GW (G₀W₀@PBE) gives perovskite-type RbNbO₃ (Amm2) a calculated band gap of 3.54 eV. PET-OMAD-S+D3(BJ) (machine-learned potential) gives cubic GaN a volume of 11.2 Å³ per atom. When GaN (P63mc) is measured, the volume is 11.52 Å³/atom (diffraction). optB88-vdW predicts that a sheet of CoBr2 (+2.4% uniaxial strain along a shortest lattice vector) has a net magnetic moment of 0.98 μB per atom. PET-OMat-S (machine-learned potential) gives Ga5AlN6 (P31m) (+4.5% biaxial strain in the (0001) plane) an energy relative to the unstrained cell of 53.97 meV/atom and a mean in-plane stress, positive in tension of 15.10 GPa. LDA gives tetragonal ordered MgS₀.₂₅Se₀.₂₅Te₀.₅ (P4̄2m) a mean electron effective mass of 0.19 electron masses. r²SCAN predicts that VCr3F12 (I4/mmm) has a calculated gap between filled and empty bands at the mesh's k-points, which can be wider than the band gap (0 if under 0.1 eV) of 0.49 eV. r²SCAN predicts that hcp Tc (P6₃/mmc) (+2.4% axial strain along [11̄00] at fixed cross-section) (remark: doubtful) has an energy relative to the unstrained cell of 11.16 meV/atom. SCAN predicts that orthorhombic ordered Zr₀.₂₅Ti₀.₇₅Si₂ (Pmm2) (remark: doubtful: it includes the strain energy of another functional's geometry) has a formation energy of -0.55 eV per atom. HSE predicts that trigonal ordered Cd₀.₇₅Hg₀.₂₅S₀.₇₅Se₀.₂₅ (P3m1) has a calculated smallest direct gap of 0.697 eV. MACE-MPA-0 (machine-learned potential) predicts that IrCo2NiAl4 (Pmmm) (-1.5% biaxial strain in the (001) plane) has a volume of 12.1 Å³ per atom. PBE+D3(BJ) predicts that a sheet of Ga2SeS (remark: doubtful) has an ionization potential of 5.88 eV. GGA-PBEsol gives HfWO5 (I4mm) a volume of 19.2 Å³ per atom. GW (G₀W₀@PBEsol) predicts that rhombohedral TeSO₆ (R3̄) (at 1.5 gigapascals) has a calculated smallest direct gap of 2.931 eV. GGA-PBEsol predicts that tetragonal TiWNi₂ (P4/mmm) has a net magnetic moment of 0.05 μB per atom. PET-OMat-S (machine-learned potential) gives cubic Fe₃O₄ (Fd3̄m) (remark: not the ground state) a volume of 11.4 Å³ per atom. In experiments on it, the volume is 10.57 Å³/atom (diffraction). HSE06@PBE gives fergusonite LaNbO4 (C2/c) (+1.5% biaxial strain in the (001) plane) a calculated band gap of 5.72 eV. When LaNbO4 (C2/c) is measured, the optical gap is 4.35 eV (from a fit that allows for excitons, at an unstated temperature, by diffuse reflectance, on a powder). GGA-PBEsol gives a sheet of ordered GaTe₀.₅Se₀.₂₅S₀.₂₅ (uniaxial strain εxx = +2%, x ∥ shortest lattice vector) (remark: doubtful) an ionization potential of 5.58 eV. EAM (force field) gives L12-ordered Au₃Cu (+1% [001] uniaxial strain) an energy relative to the unstrained cell of 0.306 meV/atom and a uniaxial stress, positive in tension of 0.634 GPa. GGA-PBEsol gives orthorhombic Sr₂BiTaO₆ (Pmm2) (at 8 gigapascals) a calculated band gap of 1.43 eV. r²SCAN predicts that trigonal W₄MoCAs₄ (P3m1) (-2.25% equibiaxial strain in (112̄0)) has a density of states within about 0.2 eV of the Fermi level of 0.355 states/eV per atom, an energy relative to the unstrained cell of 23.08 meV/atom and a mean in-plane stress, positive in tension of -11.10 GPa. PBE+D3(BJ) predicts that monoclinic Zr₂Sn₃Se₁₀ (C2/m) has a shortest distance from Se to its first shell of neighbours of 2.682 Å and a longest distance from Se to its first shell of neighbours of 2.787 Å. SevenNet-l3i5 (machine-learned potential) predicts that hexagonal LiIr₂Tl (P6₃/mmc) has a volume of 17.1 Å³ per atom. GGA-PBE gives hexagonal Zr₄Cr₃Mn₅ (P6₃/mmc) a volume of 14.7 Å³ per atom. GGA-PBE predicts that Pr4CoCd (F-43m) has a volume of 28.6 Å³ per atom.